formula, symmetry, case, expt., method, remark, highest zone-center phonon frequency [cm⁻¹]
GaInS3, #36, -3% uniaxial strain along [100], -, HSE06+D3(BJ), without LO-TO splitting, 409
RaP2O6, P-31m, -, -, GGA-PBEsol, without LO-TO splitting, 891
As2Sr3, #164, -, -, r²SCAN, doubtful: it relaxed to a cell whose proportions differ from the given one's by over 8%; without LO-TO splitting, 166
Co3CuTa2, #166, +4.5% shear strain between [0001] and [1-100], -, r²SCAN, without LO-TO splitting, 402
CuRhTi, #15, -, -, GGA-PBEsol, without LO-TO splitting, 288
Al3As3InSb, #156, -1.5% biaxial strain in the (10-10) plane, -, r²SCAN, without LO-TO splitting, 383
Cs5CuO2Te, P4/mmm, -, -, GGA-PBEsol, without LO-TO splitting, 608
LaNbO4, #141, -, "LaNbO4 (monoclinic fergusonite, C2/c): highest zone-centre phonon = 803.4 cm⁻¹ (powder, 300 K, Raman spectroscopy)", GGA-PBEsol, without LO-TO splitting, 865
BiKSSe, #160, -, -, PET-OMAD-S (machine-learned potential), without LO-TO splitting, 222
Au5Nb, #65, -, -, HSE, without LO-TO splitting, 168
Hf2SbW, #123, -, -, GGA-PBEsol, without LO-TO splitting, 176
TeSbBr, P3m1, -, -, PET-OMat-S+D3(BJ) (machine-learned potential), without LO-TO splitting, 189
BaGa, #166, "+3% uniaxial strain along [11-20], other dimensions held", -, PET-OMat-S (machine-learned potential), without LO-TO splitting, 189
LiSnZn, #216, -, -, PET-OMAD-S (machine-learned potential), without LO-TO splitting, 403
antimonselite (Sb2Se3), -, -3% biaxial strain in the (010) plane, "Sb2Se3 (Pnma): highest zone-centre phonon = 213 cm⁻¹ (at 300 K, by Raman spectroscopy, on a single crystal)", SevenNet-0+D3(BJ) (machine-learned potential), without LO-TO splitting, 194
AuMoZr2, #123, +2.25% shear strain between [100] and [001], -, GGA-PBEsol, "doubtful: differences from other cells or methods may come from unequal k-meshes, smearings or other settings; without LO-TO splitting", 230